BaMn₂Sb₂ (space group #139), molybdenum dopant on a manganese site, dopant: Mo, 25% by LDA (remark: not the ground state) -> DOS within ~0.4 eV of EF 0.797 states/eV per atom, electron spin polarization in an energy window around EF -17.48 %, total spin magnetic moment of the cell 9.332 μB, highest spin magnetic moment among all atomic sites 3.155 μB
In₃AlGa₂N₆ (space group #8) by GFN1-xTB (tight binding) -> cell volume per atom 14.8 Å³/atom
Si3GeSn2 (space group P3m1), neutral Ge interstitial, 24-atom cell, from the pure elements by LDA (remark: doubtful: it includes the strain energy of another functional's geometry) -> defect formation enthalpy ΔHf 2.88 eV
MoSeTe (space group #164), isolated sheet, 2L by rev-vdW-DF2 -> electron affinity 4.59 eV
(001)-oriented Ti₃CN₂ surface (space group #139), film thickness 19.1 Å by r2SCAN -> electron work function 2.91 eV
(101̄1)-oriented SnSb₂S₂Te₂ surface (space group #166), film thickness 10.6 Å by PET-OMAD-S (machine-learned potential) -> surface energy γ 0.21 J m-2
MnRe₃Ni₈In₄ (space group #221) by PBE -> calculated electronic band gap 0.00 eV
Bi₅SbTe₉ (space group #8), isolated sheet, 2L by PBE+D3(BJ) -> cleaving energy 0.45 J m-2
Ge₃Si₃N₈ (space group #9), neutral silicon-on-germanium antisite (site 1 of 3), supercell size: 28 atoms, reference: pure elements by WC (remark: doubtful: it includes the strain energy of another functional's geometry) -> defect formation enthalpy ΔHf -2.38 eV
MgIn3 (space group I4/mmm), (100) surface, 9.2 Å film by r2SCAN -> surface energy γ 0.52 J m-2
InGaSb₂ (space group #31) by PBE (remark: doubtful) -> ΘD (elastic) 205.6 K
CsCl-type RhAl by PET-OMAD-S (machine-learned potential) -> formation energy -1.10 eV atom⁻¹ [experiment: formation enthalpy = -212.7 kJ/mol, or -1.102 eV/atom (powder, direct synthesis calorimetry)]
MgCd3S4 (space group P21/m), (010) surface, 3.8 Å film by PBEsol -> calculated smallest direct gap 1.225 eV
VO₂, slab model of the (100) surface, ≈11-Å-thick layer by PBEsol -> magnetic moment 0.33 μB/atom
(100)-oriented beta-Ga₂O₃ surface, film thickness 18.2 Å by PBE0@PBE -> electron affinity 4.38 eV [experiment: electron affinity = 4 eV (single crystal, (100) face, photoemission spectroscopy)]
ZrGeSb (space group #129) by optB86b-vdW -> DOS within ~0.2 eV of EF 0.344 states/eV per atom
ZrTiSn₂S₈ (space group #3) by PBE+D3(BJ) -> formation energy -0.96 eV atom⁻¹
TaNiAl2 (space group I-4m2), (100) surface, 5.7 Å film by PBE -> surface energy γ 1.96 J m-2
Ge₃Si₅ (space group #6), carbon dopant on a germanium site (site 2 of 3), 1 in every 12 substituted by PBEsol (remark: doubtful) -> substitution energy 1.55 eV
Mg₂SSe (space group #12), neutral sulfur monovacancy, 72-atom supercell under -2.4% (112̄0) biaxial strain ({110} of the parent cubic lattice), pure-element chemical potentials by PBEsol -> defect formation enthalpy ΔHf 4.12 eV
AlSb (space group F-43m), (110) surface, 8.7 Å film by LDA -> valence band maximum below the vacuum level 5.07 eV [experiment: ionisation energy = 5.22 eV (single crystal, (110) face, 2e+17 carriers per cm³, 300 K, p-type, photoemission threshold)]
Nb₂CN (space group #164), neutral niobium monovacancy, cell size N_atoms = 36 by PBEsol -> DOS within ~0.4 eV of EF 0.364 states/eV per atom
(110)-oriented cubic AlP surface, film thickness 17.4 Å by PBEsol+D3 -> valence band maximum below the vacuum level 5.58 eV
Sc₃InO₆ (space group #146), neutral lithium interstitial defect, cell size N_atoms = 40 by PBE -> largest atomic shift in the host crystal 0.384 Å
V₂O₅, slab model of the (010) surface, t ≈ 12 Å, outermost O atoms replaced with S by PBE -> calculated electronic band gap 1.02 eV
Mo2S3Se (space group Pmm2) by PBE+D2 -> calculated largest energy gap near the Fermi level 0.741 eV, calculated energy gap between occupied and unoccupied states 0.741 eV [experiment: Mo2S3Se (alloy, P63/mmc): optical gap = 1.79 eV (1 layer, photoluminescence)]
PbF₂ (space group #225) by PBE -> cell volume per atom 17.7 Å³/atom [experiment: volume = 17.46 Å³/atom (diffraction)]
CaCu2O3 (space group Pmmn), neutral Ca vacancy, 24-atom cell, from the pure elements by SevenNet-l3i5 (machine-learned potential) -> defect formation enthalpy ΔHf 6.64 eV
Hf4N3 (space group I4/mmm) by PBEsol -> formation energy -1.71 eV atom⁻¹
MgZnSe2 (space group R-3m), (10-10) surface, 5.5 Å film by PBEsol -> electron affinity 4.21 eV
Al3In2GaTe3Se3, sheet by r2SCAN (remark: doubtful) -> electron affinity 3.46 eV
(110)-oriented MnFePtCo surface (space group #99), film thickness 6.0 Å by PBEsol -> magnetic moment 2.19 μB/atom